How well do first-principles methods describe CsMnHP3O10 (C2)?

Volume
- calculated, r²SCAN+U: 14.66 Å³/atom
- calculated, r2SCAN: 14.62 Å³/atom
- experiment: 14.49 Å³/atom (diffraction)